Simulation summary

At the HSE06 level, In$_3$Al$_2$N$_4$As in R3m, No. 160 shows a calculated band gap of 0.00 eV.
At the SevenNet-0 (machine-learned potential) level, intermetallic TiRu$_2$ in Fd$\bar{3}$m, No. 227 shows a volume of 15.3 Å³ per atom.
At the PBEsol+DMFT level, lanthanum ruthenium arsenide (LaRuAs$_2$) in R$\bar{3}$m, No. 166 shows a long-time d-shell moment in the paramagnet (maximum over sites) of 0.152 μ_B, a largest instantaneous d-shell magnetic moment of 1.450 μ_B and an effective mass enhancement of 1.118.
At the MACE-MPA-0 (machine-learned potential) level, zirconium tungsten aluminum carbide (ZrWAlC) in P$\bar{3}$m1, No. 164 shows a C44 of 91.98 GPa, a VRH Poisson's ratio of 0.267, a longitudinal sound velocity v$_l$ (polycrystalline) of 5.235 km/s, an isotropic aggregate V$_S$ of 2.950 km/s and a Debye characteristic temperature from elastic data of 395.6 K.
According to SCAN, AlBN$_2$ in R3m, No. 160 (at p = 5 GPa) has a volume of 8.0 Å³ per atom.
Measurements on unstrained CsF (Fm-3m) find a volume of 27.11 Å³/atom (diffraction). According to PBEsol, rock salt cesium fluoride (-0.8% uniaxial deformation along [001]) has a volume of 26.4 Å³ per atom.
According to HSE06, intermetallic MgAu$_2$Al in P4/mmm, No. 123 has a lowest ω$_{opt}$(Γ) (< 0 if imaginary) of 50.70 cm⁻¹.
At the EAM (force field) level, intermetallic TaPtAl in Imma, No. 74 shows a lowest ω$_{opt}$(Γ) (< 0 if imaginary) of -53.04 cm⁻¹.